Simulation summary

| Compound | Space group | Method | Result | experiment |
|---|---|---|---|---|
| Cs2TlBiF6 | I4/m, no. 87 | r2SCAN+rVV10 | theoretical Eg (direct) 3.56 eV | - |
| LuScS3 | R3c, no. 161 | HSE06 hybrid DFT | theoretical Eg (direct) 3.14 eV | - |
| CsCuTiSe3 | Cmc21 | HSE06 hybrid DFT | theoretical Eg (direct) 1.25 eV | - |
| CaCd3O4 | Pm-3m | HSE06 hybrid DFT | theoretical Eg (direct) 2.49 eV | - |
| Ba2ZrTiO6 | P4mm, no. 99 | HSE06 hybrid DFT | theoretical Eg (direct) 3.98 eV | - |
| corundum-type cobalt sesquioxide | - | HSE06 hybrid DFT | theoretical Eg (direct) 3.74 eV | - |
| Sr3WO4F4 | I-42m | HSE06 hybrid DFT | theoretical Eg (direct) 6.91 eV | - |
| bismuth monobromide | C2/m, no. 12 | HSE06 hybrid DFT | theoretical Eg (direct) 0.87 eV; theoretical fundamental gap including spin–orbit effects 0.12 eV | - |
| Tl2CdSnSe4 | I-42m, no. 121 | HSE06 hybrid DFT | theoretical Eg (direct) 1.23 eV | band gap 1.39 eV (optical) |
| TaO2(CNO) | C2/m, no. 12 | HSE06 hybrid DFT | theoretical Eg (direct) 3.41 eV | - |
| NaCuS | P-6m2 | HSE06 hybrid DFT | theoretical Eg (direct) 1.51 eV | - |
| NaCu2VS4 | P-42m, no. 111 | r2SCAN meta-GGA | theoretical Eg (direct) 1.36 eV | - |
| In2Si2Te3Se3 | R3 | HSE06 hybrid DFT | theoretical Eg (direct) 0.87 eV | - |
| ZnC2N3 | C2/m, no. 12 | r2SCAN+rVV10 | theoretical Eg (direct) 2.92 eV | - |
| FeRuP8 | C2, no. 5 | HSE06 hybrid DFT | theoretical Eg (direct) 2.05 eV | - |
| YTiNbO6 | Cm, no. 8 | HSE06 hybrid DFT | theoretical Eg (direct) 5.09 eV | - |